Computed values

Compound, Space group, System, Functional, Remark, Result, experimental value
beta-Li3AsO4, -, -, PBE, -, harmonic mean of the directional hole effective masses 2.990 m_0, -
Ba2TiSnO6, P4/mmm, +1% biaxial strain in the (001) plane, PBEsol, -, V/N 13.5 Å3/atom, -
NbFe6Ge6, P6/mmm, -, optB88-vdW, -, magnetic moment 0.84 μB/atom, -
CsAu3O2, P-3m1, -1.5% equibiaxial strain in (10-10), HSE06@PBE, -, calculated energy gap 2.79 eV, -
B4PN3, P-43m, -, PBE, -, static k value 8.5, -
Al3AsSb2, Cm, -, RPBE, -, calculated energy gap 0.87 eV, -
In4PAs3, R3m, -, PBE+D3(BJ), doubtful: it includes the strain energy of another functional's geometry, E_f -0.17 eV atom⁻¹, -
ScTlSe2, R-3m, uniaxially strained by -3.6% along [0001], PBEsol, -, lattice parameter a 3.948 Å; unit cell dimension c 21.94 Å; density 6.851 g/cm3; average nearest-neighbor distance 2.822 Å; shortest Tl–X distance (X in the first shell) 3.164 Å; longest Tl bond length in the first coordination shell 3.164 Å, "unstrained ScTlSe2 (R-3m): a = 3.937, c = 23.194 Å (powder)"
Ti4AlSiC2, Pm, under an applied pressure of 20 GPa, PBE, -, mean density of states in a window of roughly ±0.2 eV centred on EF 0.385 states/eV per atom, -
IrNiSi, F-43m, fixed CoNiSi cell, PBE, -, Fermi-level density of states 0.694 states/eV per atom; Fermi velocity averaged over the Fermi surface 4.056 10⁵ m/s, -
In3La, Pm-3m, -, PBE, -, calculated energy gap 0.00 eV, "band gap 0 eV (a metal, no gap)"
ZnI2O6, P21, -1.5% equibiaxial strain in (001), r2SCAN, -, V/N 14.5 Å3/atom, -
WMo, Cmmm, "+2.4% equibiaxial strain in (100), other strain components zero", CHGNet 0.3.0 (machine-learned potential), -, E(ε) − E(0) 34.56 meV per atom; average in-plane stress (tensile positive) 12.93 GPa, -
NiAgAl2, R3m, -, PBE, -, Fermi velocity averaged over the Fermi surface 5.667 10⁵ m/s; direction-averaged Drude plasma frequency 6.074 eV; ωp (basal plane) 5.972 eV; unscreened plasma frequency along c 6.272 eV; (ρλ)_avg over directions 9.614 10⁻¹⁶ Ω m²; in-plane ρ0 × λ (⊥ c) 8.990 10⁻¹⁶ Ω m², -
Zn4SeS3, P-43m, -, Stillinger-Weber (force field), -, bulk modulus B 80 GPa, -
Ca2H2ClBr, P4mm, -, optB88-vdW, -, V/N 17.9 Å3/atom, -